Simulation summary

Tl5Bi3 [I4/mcm], under uniaxial strain of +0.75% in the [100] direction
functional: LDA
c-axis lattice parameter: 13.86 Å
theoretical density: 11.74 g cm⁻³
average nearest-neighbour interatomic distance: 3.234 Å
shortest Tl–neighbor distance in the first coordination shell: 3.169 Å
maximum first-shell bond length around thallium: 3.875 Å
avg. transverse strain ε_T: -0.334 %

ZrTi2GeO8 [P2], under uniaxial strain of +1.5% in the [010] direction
functional: PBEsol
remark: doubtful
hole eff. mass (directional harmonic avg.): 3.613 m_e

cubic CsO4Cl, ε_biax = +3.6% in the (111) plane
functional: SevenNet-l3i5 (machine-learned potential)
atomic volume: 22.7 Å³ per atom
lab value: unstrained CsO4Cl (F-43m): volume = 21.01 Å³/atom (diffraction)

ordered Sn0.125Ge0.25Si0.625 [P3m1], (0001) plane strained biaxially by +1.6%, remaining dimensions unchanged
functional: PBEsol
calculated E_gap: 0.00 eV

Li2ScTaCo4 [R-3m]
functional: PBE
average DOS within approximately ±0.2 eV of the Fermi level: 0.743 states/eV per atom

Ga2O3 (gallia) [R-3]
functional: SevenNet-0 (machine-learned potential)
atomic volume: 10.5 Å³ per atom
lab value: Ga2O3 (C2/m): volume = 10.44 Å³/atom (273 K, diffraction)

AlB2-type ZrB2 [P6/mmm]
functional: PBEsol
average DOS within approximately ±0.2 eV of the Fermi level: 0.103 states/eV per atom
Hill-averaged shear modulus G_H: 242.7 GPa
Young's modulus (Voigt–Reuss–Hill average): 550.5 GPa
c11: 585.8 GPa
c12: 58.06 GPa
c13: 129.5 GPa
lab value: shear modulus = 220 GPa (ceramic), Young's modulus = 490 GPa (hexagonal, 293 K), C11 = 568 GPa (hexagonal), C12 = 56.9 GPa (single crystal, 300 K), C13 = 121 GPa (hexagonal)

YVAs2 [P4/mmm], ε_biax = -1.5% in the (001) plane
functional: MACE-MPA-0 (machine-learned potential)
strain-induced change in total energy: 6.140 meV per atom
⟨σ_∥⟩ (tension positive): -3.256 GPa

InS [R3m]
functional: optB88-vdW
calculated E_gap: 0.48 eV
lab value: InS (orthorhombic, Pnnm): band gap = 2.07 eV (4.2 K)

Li3GaO3 [R32]
functional: PBEsol
effective mass of electrons: 0.51 m_e

cubic caesium lead fluoride [Pm-3m], ε_biax = -1.5% in the (001) plane
functional: LDA (VWN)
calculated E_gap: 2.37 eV

Ba2CaOsO6 [Fm-3m], at 3 GPa
functional: LAK
average DOS within approximately ±0.2 eV of the Fermi level: 0.700 states/eV per atom
maximum spin magnetic moment on a single atom: 0.000 Bohr magnetons

ZrAg5Sn2 [Pmm2]
functional: r²SCAN
atomic volume: 19.6 Å³ per atom

Pt2Ni2GeSi3 [Pm]
functional: WC
average DOS within approximately ±0.2 eV of the Fermi level: 0.254 states/eV per atom

rock-salt titanium(III) nitride [Fm-3m]
functional: PBE
remark: without LO-TO splitting
highest optical phonon frequency at Γ: 506 cm⁻¹

Y2ScInN4 [C2/m]
functional: PBEsol
atomic volume: 13.1 Å³ per atom